Simulation summary

r²SCAN predicts that RbZnSeH [R3̄m] has an average volume per atom of 23 Å³ per atom.
r²SCAN gives HgGaSe₂ [I4/mcm] (at p = 4 GPa) an electronic density of states near the Fermi level (within about 0.2 eV) of 0.403 states/eV per atom.
GW (G₀W₀@HSE06) predicts that Ge2H6O2S [Cmcm] (-2.25% uniaxial strain along [010]) has a computed minimum direct energy gap of 5.764 eV.
As measured, FePd3 (Pm-3m) at ambient pressure has a saturation moment per atom of 1.09 μB (experimental moment per formula unit). HSEsol predicts that L12 FePd₃ [Pm3̄m] (at p = 5 GPa) has a net magnetization of 1.1 μB per atom.
SevenNet-l3i5 (machine-learned potential) gives CoPt2PdSi4 [Pm] a Hill shear modulus of 37.10 GPa, a Young's modulus (Voigt–Reuss–Hill average) of 103.3 GPa, a ν (Hill average) of 0.392, a longitudinal sound velocity v_l (polycrystalline) of 4.658 km s⁻¹, a speed of sound (shear waves, polycrystal) of 1.962 km s⁻¹ and a Θ_D (elastic) of 271.6 K.
HSE06 gives CsVCl₃ (cesium vanadium trichloride) [P6₃/mmc] (under biaxial strain of +1% in the (0001) plane) (remark: doubtful: the run may have ended in a false, metastable or unconverged electronic or spin state) a computed bandgap of 0.0 eV.
r²SCAN predicts that Ca₃Cu₂O₅ [Immm] has a heat of formation of -2.3 eV atom⁻¹.
DD-r²SCANH predicts that Mo2SSe3 [P3m1] has a computed minimum direct energy gap of 1.566 eV.
GGA-PBEsol gives NbVTi₂O₈ [C222] a net magnetization of 0.2 μB per atom.
CHGNet 0.3.0 (machine-learned potential) predicts that Nb₂Mo₅W₅ [P2/c] (under biaxial strain of +0.5% in the (001) plane) has an E_strain of 0.498 meV/atom and a ⟨σ_∥⟩ (tension positive) of 1.035 GPa.
r²SCAN+D3(BJ) predicts that VTe3 [Cmcm] (at 1 GPa) has an electronic density of states near the Fermi level (within about 0.2 eV) of 0.445 states/eV per atom.
LDA gives Cd₃S₂Se [R3m] a heat of formation of -0.6 eV atom⁻¹.
HSE06 gives LaYSi2O7 [C2/m] (C2 order with 67% unlike pairs) an average volume per atom of 14 Å³ per atom.
In experiments on Ba2In2O5 (Ima2), the optical gap is 2.94 eV (at an unstated temperature, by diffuse reflectance spectroscopy, on a polycrystal). DSH predicts that brownmillerite barium indate (under uniaxial strain of +2% in the [010] direction, other dimensions fixed) has a computed minimum direct energy gap of 3.063 eV.
vdW-DF3-opt1 gives CsVN2 [Fd-3m] (+1% uniaxial strain along [110]) an E_strain of 0.679 meV/atom and an applied uniaxial stress (σ > 0 for tension) of 1.263 GPa.
GGA-PBEsol gives Ta2Sn [I4/mmm] a heat of formation of -0.1 eV atom⁻¹.
r²SCAN predicts that Ni₃In₂ [Fddd] has an average volume per atom of 15 Å³ per atom.
MACE-MPA-0 (machine-learned potential) gives MnFe₄PdCo₂ [Pmmm] a lowest zone-center optical phonon frequency (negative if imaginary) of 76.33 cm-1.
HSE06 gives Cr₅NiTe₈ [P2/m] (remark: doubtful) a net magnetization of 1.0 μB per atom.
GGA-PBEsol predicts that Al₄GaAs₅ [I4̄] has an average volume per atom of 23 Å³ per atom.
SCAN+rVV10 gives Pt₂P [P4/mmm] an average volume per atom of 15 Å³ per atom.
SCAN+rVV10 gives C₉H₁₀As₂ [P2₁] (remark: doubtful) an electron effective mass of 3.10 m_0.
r²SCAN+D3(BJ) gives C₆H₁₁NO₂ [Pna2₁] (at p = 8 GPa) an a-axis length of 10.21 Å, a unit-cell parameter b of 5.729 Å, a lattice constant c of 8.616 Å, a theoretical density of 1.702 g/cm3, a mean distance to the closest neighbouring atom of 1.104 Å and a shortest O–neighbor distance in the first coordination shell of 1.251 Å.
HSE06 predicts that Ti₅Ir₃Ga₂ [P3m1] (remark: doubtful: it includes the strain energy of another functional's geometry) has a heat of formation of -0.4 eV atom⁻¹.
GGA-PBEsol predicts that CoPtAg₂Al₄ [P4mm] has a bulk modulus B_0 of 138 GPa.
MACE-MPA-0 (machine-learned potential) predicts that ScNiO₃ [R3c] (remark: without LO-TO splitting) has an ω_max(Γ) of 559 cm-1.
LDA gives Cd₂SeTe [P4̄m2] (uniaxial strain ∥ [100]: +2%) a harmonic mean of the directional hole effective masses of 0.110 m_0, an E_strain of 1.660 meV/atom and an applied uniaxial stress (σ > 0 for tension) of 0.879 GPa.
r²SCAN gives Hf₄AgIn₃ [I4/mmm] (under biaxial strain of +1% in the (100) plane) an average volume per atom of 21 Å³ per atom.
GGA-PBEsol predicts that Mg₂Pt₁₀As₃P [C2] has an electronic density of states near the Fermi level (within about 0.4 eV) of 0.437 states/eV per atom.
PBEsol+U predicts that SrFe2O6 [P63/mcm] (on the lattice of SrRu2O6) has a net magnetization of 0.7 μB per atom.
PET-OMat-S (machine-learned potential) gives CoNiPd4 [Amm2] a lowest zone-center optical phonon frequency (negative if imaginary) of 50.56 cm-1.
PET-OMat-S (machine-learned potential) predicts that Pb3V2O7 [I4/mmm] has an average volume per atom of 14 Å³ per atom.